Calculated properties

Within DFT-HSE06, Al5AsSb4 [No. 160] (shear strain of +0.75% between the [0001] and [11-20] directions) (remark: without LO-TO splitting) is found to have a top optical phonon of 363 cm-1. Measurements on LiF (Fm-3m) find a highest zone-centre phonon of 305.2 cm⁻¹. Within vdW-DF2, lithium fluoride (LiF) [No. 139] (remark: without LO-TO splitting) is found to have a top optical phonon of 462 cm-1. Within r²SCAN+D4, ZnCdGa4O8 [No. 12] (remark: doubtful) is found to have a hole mass (harmonic mean over directions) of 1.596 m_e. Cs2CN2 [No. 12] was studied in DFT-PBEsol, where its volume equals 23.3 Å³/atom. Within PET-OMAD-S (machine-learned potential), SrRu2O6 [P-31m] (+0.75% shear strain between [1-100] and [0001]) is found to have a lowest optical phonon at the zone centre (negative if imaginary) of 124.8 cm⁻¹. Within DFT-r2SCAN, YZrPSe [No. 160] is found to have an energy of formation of -1.75 eV/atom. Within MACE-MPA-0 (machine-learned potential), ZrMoN [No. 129] is found to have a shear modulus (Hill average) of 116.8 GPa, a Young's modulus (Hill average) of 305.6 GPa, an elastic constant C11 of 444.8 GPa, an elastic constant C12 of 192.2 GPa, an elastic constant C13 of 168.8 GPa and an elastic constant C33 of 437.0 GPa. LiScS2 [No. 164] was studied in DFT-PBEsol (remark: without LO-TO splitting), where its top optical phonon equals 425 cm-1. Within DD-PBE0+SOC, Au2CdSiS4 [No. 31] (lattice fixed to that of Au2ZnSiS4) is found to have a calculated smallest direct gap of 2.534 eV. Within DFT-PBEsol, Sc4Hf2AlInC2 [I4/mmm] is found to have a volume of 17.8 Å³/atom. KSbO2 [C2/c] was studied in DFT-r2SCAN (remark: without LO-TO splitting), where its top optical phonon equals 619 cm-1. Sr3SSe2 [No. 164] was studied in vdW-DF3-opt2, where its mean electron mass equals 0.39 m_e.